Calculated properties

1. RuTa₅ (space group Cmmm): DFT (PBEsol) density of states within about 0.2 eV of the Fermi energy 0.778 states/eV per atom, G_VRH 76.26 GPa, Hill-averaged Young's modulus 206.0 GPa, direction-averaged ω_p 6.223 eV, ρ × λ (directional average) 8.011 10⁻¹⁶ Ω m², ν (Hill average) 0.351
2. stannite-type SnZnCu₂S₄: r2SCAN+D3(BJ)-ATM volume 19.6 Å³ per atom [measured: SnZnCu2S4 (I-4): volume 20.02 Å³/atom (293 K, diffraction)]
3. chalcopyrite GaCuSe₂: PET-OMAD-S (machine-learned potential) volume 21.5 Å³ per atom [measured: volume 21.76 Å³/atom (293 K, diffraction)]
4. In₃ScO₆ (space group P-6m2): DFT (PBEsol) electron effective mass 0.22 m_0